We ran HSE06+D3 on BH₂NO (P2₁/c, no. 14) and found that its cell volume per atom is 8.3 Å^3/atom. We ran r2SCAN on B₂CNd (Pmma, no. 51) and found that its cell volume per atom is 12.3 Å^3/atom. When AlPS4 (P-42c) is calculated with r2SCAN+rVV10, the cell volume per atom is 24.0 Å^3/atom. Experiment gives AlPS4 (P222) a volume of 23.99 Å³/atom (diffraction). When full-Heusler AuBiSr₂ is calculated with r2SCAN+rVV10, the cell volume per atom is 31.0 Å^3/atom. We ran r2SCAN on La7Mg2N8 (P-3m1) and found that its cell volume per atom is 17.4 Å^3/atom. When Sn4Si2TeSeS6 (P1) is calculated with r2SCAN+rVV10, the cell volume per atom is 26.1 Å^3/atom. When AlCs₂NO₃Ti (R3, no. 146) is calculated with r2SCAN, the cell volume per atom is 18.3 Å^3/atom. When B₂CoNi (Amm2, no. 38) is calculated with r2SCAN, the cell volume per atom is 7.8 Å^3/atom. We ran r2SCAN+U on Li₃Ni₃O₇Ta (R3, no. 146) and found that its cell volume per atom is 9.1 Å^3/atom. We ran HSE06 on As₂Ge₅Zn (P4̄m2, no. 115) and found that its cell volume per atom is 22.9 Å^3/atom. When O₃SiSn₅ (P2₁, no. 4) is calculated with r2SCAN, the cell volume per atom is 25.0 Å^3/atom. We ran r2SCAN+rVV10 on SiS (silicon(II) sulfide) (Cmc2₁, no. 36) and found that its cell volume per atom is 22.1 Å^3/atom. We ran HSE06+D3 on Ga10WO15Se2 (Pm) and found that its cell volume per atom is 11.4 Å^3/atom. We ran r2SCAN on Nb2WO3 (P4/mmm) and found that its cell volume per atom is 12.2 Å^3/atom. We ran rev-vdW-DF2 on Ag₅Sb₂ (R3̄m, no. 166) and found that its cell volume per atom is 20.2 Å^3/atom. We ran HSEsol on double half-Heusler FeNiSb₂Ti₂ and found that its cell volume per atom is 16.8 Å^3/atom. When LaSbTe (P4/nmm, no. 129) is calculated with r2SCAN+rVV10, the cell volume per atom is 31.1 Å^3/atom. When N₃ScZr₂ (P6₃mc, no. 186) is calculated with PBEsol, the cell volume per atom is 11.6 Å^3/atom. When BLiTe₂ (I4̄2d, no. 122) is calculated with r2SCAN, the cell volume per atom is 23.5 Å^3/atom. We ran r2SCAN+D4 on Ac2HPO2 (Cmcm) and found that its cell volume per atom is 19.2 Å^3/atom. We ran r2SCAN+rVV10 on GeLiS₂ (R3̄m, no. 166) and found that its cell volume per atom is 16.7 Å^3/atom. When MgP₄Te (Pc, no. 7) is calculated with r2SCAN+rVV10, the cell volume per atom is 25.2 Å^3/atom. When AlGeMg (P4/nmm, no. 129) is calculated with r2SCAN, the cell volume per atom is 18.3 Å^3/atom. When Bi2Ti2O7 (Fd-3m) is calculated with HSE06, the cell volume per atom is 12.4 Å^3/atom. When OSc₂ (P3̄m1, no. 164) is calculated with PBEsol, the cell volume per atom is 15.2 Å^3/atom. When AsO₆SbTl (P312, no. 149) is calculated with r2SCAN+rVV10, the cell volume per atom is 13.0 Å^3/atom. When δ-Sb₂Te is calculated with vdW-DF-cx, the cell volume per atom is 31.1 Å^3/atom. We ran r2SCAN+rVV10 on SrThAsN (F-43m) and found that its cell volume per atom is 24.2 Å^3/atom. We ran r2SCAN+rVV10 on BrI₂Li₂Rb (P4̄m2, no. 115) and found that its cell volume per atom is 32.5 Å^3/atom. When Ru₄Si₃Zn (P4/nbm, no. 125) (nonmagnetic calculation) is calculated with r2SCAN, the cell volume per atom is 12.6 Å^3/atom. We ran r2SCAN on N₂VZn (I4̄2d, no. 122) and found that its cell volume per atom is 11.4 Å^3/atom. We ran r2SCAN+rVV10 on rhombohedral perovskite mercury titanate (R3c, no. 161) and found that its cell volume per atom is 11.4 Å^3/atom.